Computed values

| formula | space group | case | functional | remark | result | expt. |
|---|---|---|---|---|---|---|
| orthorhombic LaScO3 | Pnma, no. 62 | substitutional titanium impurity at the scandium site (Ti(Sc)), 25% Ti | r2SCAN meta-GGA | - | calculated widest band gap in the vicinity of the Fermi level 3.371 eV; calculated occupied-unoccupied gap 0.448 eV | undoped LaScO3 (Pnma): band gap = 6.0 eV (onset of optical conductivity) |
| MgAl2S2Se2 | I41md | - | HSE06@PBE | - | calculated widest band gap in the vicinity of the Fermi level 2.618 eV; calculated occupied-unoccupied gap 2.618 eV | - |
| YIn3N4 | Pm-3m, no. 221 | substitutional carbon impurity at the nitrogen site (C(N)) (next to 4 In and 2 Y), 1 in 16 | DFT-LDA | - | substitution energy 3.7 eV | - |
| ScAlO3 perovskite | Pnma | Hf substituting for Sc, 25% Hf | r2SCAN meta-GGA | - | maximum local spin moment 0.315 μ_B | - |
| InP | - | (110) slab, about 8 Å thick | BLYP | - | calculated lowest direct bandgap 1.251 eV | - |
| CoNi3Si8 | Cmmm, no. 65 | neutral nickel vacancy (V(Ni)) (site 2 of 2), 24-atom cell, from the pure elements | r2SCAN meta-GGA | - | defect formation energy 2.9 eV | - |
| CrSiTe3 | R-3, no. 148 | two-dimensional structure, 2 layers | DFT-LDA | - | ionization potential (IP) 5.2 eV | - |
| InGaAl2P3N | Pm | - | DFT (PBE) | - | mean atomic volume 19 Å³/atom | - |
| NiGe | - | (100) film, about 8 Å thick, with Si for the outermost Ge | rVV10 | - | work function 4.9 eV | - |
| CoCuSbAs | P3m1, no. 156 | - | DFT (PBEsol) | - | minimum optical phonon frequency ω_min at the Γ point (imaginary modes negative) 107.4 1/cm | - |
| TiSSe | P3m1, no. 156 | two-dimensional structure, 1 layer | PBE+D3(BJ) | - | mean NN distance 2.454 angstrom; z_max − z_min of the atomic positions 2.992 angstrom; length of lattice vector a 3.426 angstrom | - |
| Nb2W2S5Se3 | P3m1 | V substituting for W (next to 3 S and 3 Se), 12.5% V | DFT-LDA | - | DOS within ~0.4 eV of EF 0.445 states/eV per atom | - |
| ordered MoS0.25Se1.75 | P3m1, no. 156 | neutral selenium-on-molybdenum antisite defect (Se(Mo)) (site 1 of 4), 36-atom cell | rev-vdW-DF2 | doubtful | net magnetic moment of the simulation cell (spin only) 0.141 μ_B; maximum local spin moment 0.039 μ_B | - |
| zinc-blende SnC | F-43m | (110) surface, 7.2 Å film, hydrogen-capped | MS2 | - | electron affinity 2.5 eV | - |
| Zr2HfNbO8 | I-42m, no. 121 | - | DFT (PBE) | doubtful: the cell and its end members may not have kept one structure | ΔE_mix vs. P-4m2 ZrNbO4 and P-4m2 ZrHfO4 4.987 meV/atom | - |
| (111)-oriented Cu3Au-type MnPt3 surface | - | 9.1 Å film | DFT (PBE) | - | mean NN distance 2.736 angstrom; film thickness (nucleus to nucleus) 6.849 angstrom; shortest interatomic distance 2.714 angstrom | - |